{"formula": "Ta₂Si", "sg": "No. 140", "case": "(101)-oriented surface, film 9.8 angstroms in thickness", "xc": "GGA-PBEsol", "density of states within about 0.2 eV of the Fermi level [states/eV per atom]": 0.821}
{"formula": "HfTe₂", "sg": "No. 164", "case": "ultrathin sheet, 3 monolayers", "xc": "r²SCAN", "density of states within about 0.2 eV of the Fermi level [states/eV per atom]": 0.220}
{"formula": "PdPtGeSi", "sg": "No. 26", "case": "(010)-oriented surface, film 6.2 angstroms in thickness", "xc": "vdW-DF-cx", "density of states within about 0.2 eV of the Fermi level [states/eV per atom]": 0.507}
{"formula": "PdPtSi₂", "sg": "No. 31", "case": "(100)-oriented surface, film 7.1 angstroms in thickness", "xc": "rev-vdW-DF2", "density of states within about 0.2 eV of the Fermi level [states/eV per atom]": 0.395}
{"formula": "insizwaite (Bi₂Pt)", "case": "(001)-oriented surface, film 6.7 angstroms in thickness", "xc": "GGA-PBEsol", "density of states within about 0.2 eV of the Fermi level [states/eV per atom]": 0.325}
{"formula": "IrNiSi2", "sg": "Pmm2", "case": "(110) surface, 6.7 Å film", "xc": "GGA-PBEsol", "density of states within about 0.2 eV of the Fermi level [states/eV per atom]": 0.408}
{"formula": "NbTaCP", "sg": "No. 187", "case": "(11-20)-oriented surface, film 6.1 angstroms in thickness", "xc": "GGA-PBE", "remark": "doubtful: the cells may differ in a second way, such as a distortion that only some of them made, so their differences needn't come from the stated change", "density of states within about 0.2 eV of the Fermi level [states/eV per atom]": 0.603}
{"formula": "tetragonal Fe₂B", "lab value": "ordered moment 1.9 μB (tetragonal CuAl2-type, for Fe)", "xc": "r²SCAN+rVV10", "density of states within about 0.2 eV of the Fermi level [states/eV per atom]": 0.493, "spin polarisation near the Fermi level [%]": -37.94, "largest spin moment on one atom [μB]": 2.334}
{"formula": "C₃Si₅", "sg": "No. 160", "case": "(11-20)-oriented surface, film 4.8 angstroms in thickness", "xc": "r²SCAN", "density of states within about 0.2 eV of the Fermi level [states/eV per atom]": 0.239}
{"formula": "Co3NiCu", "sg": "Imm2", "case": "(010) surface, 3.5 Å film", "xc": "GGA-PBE", "density of states within about 0.2 eV of the Fermi level [states/eV per atom]": 1.340, "spin polarisation near the Fermi level [%]": -75.78, "largest spin moment on one atom [μB]": 1.841}
{"formula": "L21 InAu₂Sc", "xc": "r²SCAN", "density of states within about 0.2 eV of the Fermi level [states/eV per atom]": 0.433, "mean Fermi velocity [10⁵ m/s]": 7.640}
{"formula": "Al₅Ni₂CoRh₂", "sg": "No. 12", "case": "(100)-oriented surface, film 5.9 angstroms in thickness", "xc": "GGA-PBEsol", "density of states within about 0.2 eV of the Fermi level [states/eV per atom]": 0.306}
{"formula": "WGeSi", "sg": "I4mm", "case": "(100) surface, 4.9 Å film", "xc": "GGA-PBEsol", "density of states within about 0.2 eV of the Fermi level [states/eV per atom]": 0.480}
{"formula": "BiMn", "sg": "No. 194", "lab value": "ordered moment 3.9 μB (single crystal, for Mn, 5 K, single-crystal neutron diffraction)", "xc": "r²SCAN", "density of states within about 0.2 eV of the Fermi level [states/eV per atom]": 0.389, "mean Fermi velocity [10⁵ m/s]": 6.128, "spin polarisation near the Fermi level [%]": -0.90, "largest spin moment on one atom [μB]": 3.775}
{"formula": "TaS", "sg": "No. 187", "case": "(11-20)-oriented surface, film 9.8 angstroms in thickness", "xc": "GGA-PBE", "density of states within about 0.2 eV of the Fermi level [states/eV per atom]": 0.651}
{"formula": "NaCl-type BiY", "case": "(001)-oriented surface, film 6.3 angstroms in thickness", "xc": "WC", "remark": "doubtful", "density of states within about 0.2 eV of the Fermi level [states/eV per atom]": 0.119}